CsCl-type CoAl
functional: revPBE
mean atomic volume: 12 Å3/atom

D022 VPt3 (I4/mmm), -1% uniaxial strain along [110]
functional: PBEsol
magnetization M: 0.1 μB/atom
lab value: unstrained VPt3 (I4/mmm): saturation moment per atom 0.025 μB (4.2 K, high-field magnetization to 150 kOe)

Ti3C2 (R3m), +2% biaxial strain in the (0001) plane
functional: GFN1-xTB (tight binding)
strain energy Es: 10.95 meV atom⁻¹
average in-plane stress (tensile positive): 6.642 GPa

ZrSnSe4, nanosheet, on the lattice of ZrSnS4
functional: PBE
remark: without LO-TO splitting
highest Γ-point phonon frequency: 252 1/cm